{"formula": "B₄Ba₂CoIr₂Rh", "sg": "C222", "xc": "r2SCAN", "formation energy [eV per atom]": -0.51}
{"formula": "Sc2CS", "sg": "P63/mmc", "xc": "r2SCAN", "mean atomic volume [Å^3/atom]": 15.3}
{"formula": "ordered Na₀.₅Li₀.₅GaTe₂", "sg": "I4̄", "xc": "r2SCAN+D3(BJ)", "formation energy [eV per atom]": -0.70}
{"formula": "Ti2CuAl3", "sg": "R-3m", "case": "+2.25% biaxial strain in the (11-20) plane", "xc": "PBEsol+SOC", "magnetic moment per atom [Bohr magnetons per atom]": 0.10}
{"formula": "TiTaSi4", "sg": "F222", "xc": "HSE12s", "theoretical VBM–CBM gap [eV]": 0.00}
{"formula": "AlPSi", "sg": "R3m", "xc": "PBEsol", "second-order elastic constant C33 [GPa]": 183.2, "second-order elastic constant C44 [GPa]": 39.73, "Poisson's ratio (Voigt–Reuss–Hill average)": 0.264, "estimated Vickers hardness (empirical correlation) [GPa]": 7.399, "polycrystalline P-wave velocity [km/s]": 8.090, "vt (polycrystal) [km/s]": 4.584}
{"formula": "O₄S₃Sc₄", "sg": "Amm2", "xc": "r2SCAN", "remark": "doubtful", "conduction-band effective mass [m₀]": 0.33}
{"formula": "barium trisulfide", "sg": "P4̄2₁m", "case": "on the lattice of BaSe3", "experimental value": "BaS3 (P-421m): optical gap 2.6 eV (give or take 0.1, at room temperature, from a Tauc plot of transmittance, on a polycrystalline film)", "xc": "HSE06", "theoretical VBM–CBM gap [eV]": 2.37}
{"formula": "B2 CuPd", "case": "at 12 GPa", "experimental value": "CuPd (Pm-3m) at ambient pressure: volume 13.34 Å³/atom (diffraction)", "xc": "PBEsol", "mean atomic volume [Å^3/atom]": 12.3}
{"formula": "F₆GeLiRb", "sg": "P312", "case": "+2.4% shear strain between [0001] and [1-100]", "xc": "r2SCAN", "ε(0)": 4.8}
{"formula": "Pd₃Si₂Zr", "sg": "P6/mmm", "xc": "PBEsol", "mean atomic volume [Å^3/atom]": 15.6}
{"formula": "AuPdZn", "sg": "Cm", "case": "-2.25% biaxial strain in the (001) plane, other dimensions held", "xc": "PBEsol", "min. optical phonon freq. at Γ (imag. as negative) [cm^-1]": 83.67}
{"formula": "Hf₂S₄Se₄TaV", "sg": "C2/m", "xc": "PBEsol+SOC", "electronic DOS in a window of about ±0.4 eV centered on the Fermi energy [states/eV per atom]": 0.410, "maximum spin magnetic moment on a single atom [μB]": 1.588, "maximum absolute local orbital moment [μB]": 0.032}
{"formula": "Ti5Co", "sg": "P4/mmm", "xc": "PBEsol+DMFT", "theoretical VBM–CBM gap [eV]": 0.00}
{"formula": "O₆PbSc₂Sn", "sg": "R3", "xc": "PBEsol", "mean atomic volume [Å^3/atom]": 12.9}
{"formula": "ordered Ge₀.₂Si₀.₈C", "sg": "Imm2", "case": "on the lattice of SnSi4C5", "xc": "DD-r2SCANH", "theoretical VBM–CBM gap [eV]": 2.53}